First-principles data

[CAM-B3LYP] β-SiC, -0.5% isotropic strain within the (111) plane: theoretical energy gap = 5.46 eV [measured: unstrained SiC (F-43m): band gap = 2.3 eV]
[HISS+SOC] MgLi2SnTe4 in No. 82: theoretical energy gap = 2.06 eV
[CAM-B3LYP] CaO2 in No. 33: theoretical energy gap = 9.33 eV
[r2SCAN+rVV10] CsCdTlCl6 in No. 149, -0.75% isotropic strain within the (0001) plane: theoretical energy gap = 2.92 eV
[HSE] Cs2SnP2 in No. 72: theoretical energy gap = 2.07 eV
[DFT-LDA] GaScInN3 in No. 44: theoretical energy gap = 1.25 eV
[MS0] CdZnPb2Bi4 in I-4: theoretical energy gap = 0.00 eV
[vdW-DF-cx] ordered KCuSe0.75S0.25 in No. 44: theoretical energy gap = 0.44 eV
[DD-PBE0] InGa2P3 in No. 156, (0001) biaxial strain, ε_∥ = +1.6%, ε_⊥ = 0: theoretical energy gap = 1.30 eV
[HSE] Mg6ZnS2Se5 in R3m: theoretical energy gap = 3.08 eV
[HSE] ordered W0.5Mo1.5Nb in No. 123: theoretical energy gap = 0.00 eV
[GGA-PBEsol] Y2IrSi in No. 38, uniaxial [001] strain of -2%: theoretical energy gap = 0.00 eV
[HSE] ordered SrS0.25Se0.75 in No. 47: theoretical energy gap = 3.14 eV
[GW (G0W0@PBEsol)] ordered AgIn0.5Al0.5TeSe in No. 1: theoretical energy gap = 1.24 eV
[HSE] LaY2NC2 in No. 164, +2% isotropic strain within the (0001) plane: theoretical energy gap = 0.00 eV
[HSE] AgLa in No. 221: theoretical energy gap = 0.00 eV [measured: band gap = 0 eV (a metal, no gap)]
[DD-RSH-CAM] WMoSe4 in R3m: theoretical energy gap = 1.43 eV [measured: Mo0.5W0.5Se2 (monolayer, P63/mmc): optical gap = 1.65 eV (monolayer, 12 K, photoluminescence)]
[HSE] Al6N5As in No. 157: theoretical energy gap = 3.98 eV
[HSE] ordered ZrTa0.5Nb0.5Ge in No. 115: theoretical energy gap = 0.00 eV
[optB86b-vdW] Al3AsSb2 in No. 119, -3.6% isotropic strain within the (001) plane: theoretical energy gap = 0.89 eV
[HSE] Hf2SiGeO8 in I-4m2: theoretical energy gap = 6.97 eV
[HSE12s] MgZn2O3 in I-4m2: theoretical energy gap = 3.58 eV [measured: MgZn2O3 (alloy, P63mc): band gap = 3.99 eV (film, optical transmission)]
[HSE] ordered ZnSe0.5Te0.5 in No. 122: theoretical energy gap = 2.21 eV [measured: ZnSe0.5Te0.5 (alloy, F-43m): band gap = 2.12 eV]
[N12-SX] Bi2ScAlO6 in No. 146, (0001) biaxial strain, ε_∥ = +1.5%, ε_⊥ = 0: theoretical energy gap = 4.37 eV